* triclinic Zr16Hf4O37S (P1): r2SCAN mass per unit volume 6.46 g cm⁻³, formation energy with respect to competing phases 93 meV/atom, E_coh 7.44 eV per atom
* tetragonal CaCs2At2I2 (I4/mmm): HSE06 computed smallest valence-to-conduction band separation at the same k-point 4.38 eV
* SrSnF6 (R-3): r2SCAN computed bandgap energy 6.2 eV
* monoclinic MnP2O7 (P21): r²SCAN+U mass per unit volume 3.19 g cm⁻³, formation energy with respect to competing phases 10 meV/atom
* trigonal Ni9LaCa5 (P31m): r²SCAN+rVV10 modulus of rigidity 22 GPa, Young's modulus E 56 GPa
* cubic Ca3SbN (Pm-3m), temperature: 300, doping: 20: r²SCAN's bands with HSE06's correction to the gap (with spin-orbit coupling) computed band gap (+) or band overlap (−) with spin–orbit coupling 1.00 eV
* orthorhombic Ti5Mg2C2N5 (Immm): r2SCAN mass per unit volume 4.65 g cm⁻³, formation energy with respect to competing phases 39 meV/atom, E_coh 6.15 eV per atom, density of states at the Fermi level 0.12 per eV per atom
* monoclinic ZrMg3Li2O6 (C2/m): HSE06 computed smallest valence-to-conduction band separation at the same k-point 6.43 eV, bandgap calculated with spin–orbit coupling (SOC) 6.33 eV, mass per unit volume 3.96 g cm⁻³, formation energy with respect to competing phases 16 meV/atom
* monoclinic VScO4 (C2/c): HSE06 computed bandgap energy 3.5 eV [experiment: VScO4 (I41/amd): optical gap = 3.49 eV (77 K, lowest band of the luminescence excitation spectrum)]
* rhombohedral Re4Zn3Si5O6N10 (R3m), no spin: r2SCAN modulus of rigidity 125 GPa, Young's modulus E 325 GPa
* cubic TcTeS (F-43m): r²SCAN+rVV10 ΔHf -0.6 eV per atom
* β-domeykite (Cu3As) (P63cm): r²SCAN+rVV10 V/N 13 Å^3/atom [experiment: Cu3As (P-3c1): volume = 13.48 Å³/atom (diffraction)]
* BC2N (Cm): r²SCAN+rVV10 magnetic moment per atom 0.0 μ_B/atom
* orthorhombic Zn7Au9CuMg3 (Pmmm): r2SCAN modulus of rigidity 26 GPa, Young's modulus E 73 GPa
* rhombohedral Sc2Ca2O5 (R-3m): r²SCAN+rVV10 bulk modulus B 155 GPa
* trigonal NaGe10MoTe8Se4(11-20) surface (P3m1): r²SCAN+rVV10 surface energy γ 0.5 J/m^2
* monoclinic Cd3MgCa8As4Te6 (Pm): r²SCAN+rVV10 mass per unit volume 4.70 g cm⁻³, formation energy with respect to competing phases 2 meV/atom, E_coh 3.74 eV per atom
* orthorhombic InCuTe2 (Pmc21): HSE06 computed smallest valence-to-conduction band separation at the same k-point 0.91 eV, bandgap calculated with spin–orbit coupling (SOC) 0.66 eV [experiment: InCuTe2 (I-42d): band gap = 0.95 eV; InCuTe2 (chalcopyrite, I-42d): band gap = 0.95 eV (298 K)]
* Ir28Zn28B (P3): r2SCAN V/N 14 Å^3/atom
* monoclinic TaErCa2O6 (Pc): HSE06 (remark: without LO-TO splitting) highest Γ-point phonon frequency 766 cm^-1
* Ba3BeO4 (R-3c): r2SCAN ΔHf -2.9 eV per atom
* orthorhombic MoTaTe4 (Pmn21): r²SCAN+D4 mass per unit volume 8.31 g cm⁻³, formation energy with respect to competing phases 5 meV/atom, density of states at the Fermi level 0.30 per eV per atom
* orthorhombic Os2Pr (Ama2): r²SCAN+rVV10 ΔHf -0.1 eV per atom
* rhombohedral Si5O25As6 (R-3): LDA ΔHf -2.1 eV per atom